{"compound": "Ba₂Ag₂CSe", "space_group": "P6̄m2, no. 187", "system": "P = 1.5 GPa", "method": "GGA-PBE", "average volume per atom [Å^3/atom]": 24.9}
{"compound": "GST-124 (GeSb₂Te₄)", "space_group": "R3m, no. 160", "method": "rVV10", "relative energy E_rel (reference: I4̄m2 structure) [meV per atom]": -116.9}
{"compound": "MgFeGe", "space_group": "P-62m", "method": "GGA-PBE", "remark": "doubtful: it includes the strain energy of another functional's geometry", "ΔE_f [eV per atom]": -0.04}
{"compound": "TiWC", "space_group": "P3m1", "system": "at 2.5 GPa", "method": "GGA-PBE", "average volume per atom [Å^3/atom]": 12.5}
{"compound": "Sn2S3Te", "space_group": "P3m1", "method": "PBE+D3(BJ)", "average volume per atom [Å^3/atom]": 23.6}
{"compound": "Mg₂ZnO₃", "space_group": "Immm, no. 71", "system": "(001) biaxial strain, ε = +1.5%", "method": "PBE0@PBE", "computed direct gap E_g,dir [eV]": 5.690}
{"compound": "TiVC₂", "space_group": "R3̄m, no. 166", "method": "GGA-PBE", "D(E) averaged from about 0.4 eV below to about 0.4 eV above E_F [states/eV per atom]": 0.418}
{"compound": "indium(II) sulfide (InS)", "space_group": "P6₃/mmc, no. 194", "method": "PET-OMAD-S+D3(BJ) (machine-learned potential)", "ΔE_f [eV per atom]": -0.59, "measured": "InS (Pnnm): formation enthalpy = -138.1 kJ/mol (298.15 K)"}
{"compound": "Ga8Se5S3", "space_group": "P3m1", "system": "+1% biaxial strain in the (0001) plane, other dimensions held", "method": "PBE+D3(BJ)", "strain energy [meV per atom]": 1.764, "⟨σ_∥⟩ (tension positive) [GPa]": 1.180}
{"compound": "B₂NP", "space_group": "R3m, no. 160", "method": "GGA-PBE", "ΔE_f [eV per atom]": -0.26}
{"compound": "Au₃In₅Sn₃Sb", "space_group": "Amm2, no. 38", "system": "(001) biaxial strain, ε = +0.75%", "method": "MACE-MPA-0 (machine-learned potential)", "strain energy [meV per atom]": 0.494, "⟨σ_∥⟩ (tension positive) [GPa]": 0.385}
{"compound": "Sc₂FeO₃S", "space_group": "P6̄m2, no. 187", "method": "GGA-PBE", "magnetization M [μB per atom]": 0.55}
{"compound": "ordered Sn₀.₅Ge₀.₅Se", "space_group": "R3̄m, no. 166", "system": "(0001) biaxial strain, ε = +1.2%", "method": "LDA", "average volume per atom [Å^3/atom]": 23.6}
{"compound": "Rb2PdAgF6", "space_group": "I4/mmm", "system": "-1% uniaxial strain along [001]", "method": "GGA-PBEsol", "lattice parameter along the a axis [Å]": 6.127, "c lattice constant [Å]": 8.585, "density ρ [g/cm^3]": 5.144, "average nearest-neighbour interatomic distance [Å]": 2.266, "smallest first-neighbour distance of silver [Å]": 2.187, "distance from silver to the furthest atom in its first coordination sphere [Å]": 2.301}
{"compound": "AgNiSeTe", "space_group": "R3m", "system": "at 12 GPa", "method": "GGA-PBEsol", "mean magnitude of the group velocity on the Fermi surface [10⁵ m/s]": 5.933}
{"compound": "Hf₂TiVO₈", "space_group": "Cm, no. 8", "system": "under uniaxial strain of -2.25% in the [001] direction", "method": "r²SCAN", "lattice parameter along the a axis [Å]": 12.67, "unit cell dimension b [Å]": 3.872, "c lattice constant [Å]": 6.585, "density ρ [g/cm^3]": 6.226, "average nearest-neighbour interatomic distance [Å]": 1.887, "smallest first-neighbour distance of oxygen [Å]": 1.666}
{"compound": "YSc₂InN₄", "space_group": "Pmm2, no. 25", "method": "WC", "remark": "doubtful: it includes the strain energy of another functional's geometry", "ΔE_f [eV per atom]": -1.64}
{"compound": "Cu2Se", "space_group": "Pn-3m", "system": "at 3 GPa", "method": "r²SCAN", "computed electronic band gap [eV]": 1.87, "measured": "Cu2Se (phase not stated) at ambient pressure: band gap = 1.4 eV"}
{"compound": "Ti₃Ir₃Ge₂Si", "space_group": "P3, no. 143", "system": "same cell size and shape as Ti₃Co₃Ge₂Si", "method": "GGA-PBEsol", "average nearest-neighbour interatomic distance [Å]": 2.388, "average Ir-site bond length (8 nearest neighbors) [Å]": 2.510}
{"compound": "ordered Al₀.₅Ga₀.₅N", "space_group": "P3m1, no. 156", "system": "uniaxial strain ∥ [11̄00]: -1.5%, transverse dimensions constant", "method": "GGA-PBE", "lowest Γ-point phonon frequency excluding acoustic modes (imaginary reported as negative) [cm⁻¹]": 179.5, "mean clamped-ion dielectric constant": 5.143, "static refractive index n(0) averaged over directions": 2.268, "measured": "Al0.5Ga0.5N (alloy, P63mc): electronic permittivity = 4.4 (film, in the basal plane, infrared ellipsometry)"}
{"compound": "ZrMoS4", "system": "sheet, +2.4% biaxial strain in its plane", "method": "GFN1-xTB (tight binding)", "strain energy [meV per atom]": 12.12, "average in-plane stress σ_2D (+ tensile, − compressive) [N/m]": 2.207}
{"compound": "ordered WS₀.₅Se₁.₅", "space_group": "Pmn2₁, no. 31", "system": "(001) biaxial strain, ε = -2.25%", "method": "GFN1-xTB (tight binding)", "strain energy [meV per atom]": 12.71, "⟨σ_∥⟩ (tension positive) [GPa]": -5.139}
{"compound": "Sn₂PbSi", "space_group": "P4̄m2, no. 115", "method": "PET-MAD-S 1.6 (machine-learned potential)", "K_0 [GPa]": 44}
{"compound": "VZn₂Al", "space_group": "P4/mmm, no. 123", "method": "GGA-PBE", "average volume per atom [Å^3/atom]": 14.1}